Within HSE06@PBE, cubic double perovskite barium zinc tungstate (at 2 GPa) is found to have a computed smallest direct gap of 4.963 eV.
Within PET-MAD-S 1.6 (machine-learned potential), BaMg2Sb2 (space group P-3m1) is found to have a volume of 32.5 Å³/atom. As measured, it has a volume of 31.92 Å³/atom (diffraction).
Within PBE, TaW2 (space group I4/mmm) (on the lattice of TaNi2) is found to have a lowest optical phonon at the zone centre (negative if imaginary) of 224.4 cm⁻¹.
Within PBEsol, K7LiS4 (space group P-43m) is found to have a density of 1.825 g/cm³, a mean distance to the nearest neighbour of 3.067 Å, a lattice constant a of 7.192 Å, a mean distance from Li to its 4 nearest neighbours of 2.967 Å and a mean distance from K to its 4 nearest neighbours of 3.138 Å.
alpha-aluminum was studied in r2SCAN, where its density of states within about 0.2 eV of the Fermi level equals 0.349 states/eV per atom and its mean Fermi velocity equals 15.44 10⁵ m/s.
barium monosilicide (space group Cmcm) was studied in PBE+D3(BJ) (remark: doubtful), where its mean Fermi velocity equals 2.797 10⁵ m/s.
rubidium telluride (space group Fm-3m) (on the lattice of Rb2Se) was studied in PBE0@PBE, where its computed band gap equals 3.73 eV. In experiments on unstrained Rb2Te (phase not stated), the band gap is 3.3 eV.
B2 RhAl (space group Pm-3m) was studied in LDA, where its volume equals 12.8 Å³/atom.
Within PBEsol, KNaH2 (space group P4/mmm) is found to have a volume of 18.3 Å³/atom.
Within r2SCAN, Ti2CGe MAX phase is found to have a volume of 13.3 Å³/atom.
Within HSE06, ScInGaN3 (space group P3m1) is found to have a computed smallest direct gap of 3.013 eV.
Within PBEsol, 2H-aluminum nitride (at 10 GPa) is found to have a volume of 10.0 Å³/atom. When AlN (P63mc) at ambient pressure is measured, the volume is 10.43 Å³/atom (diffraction).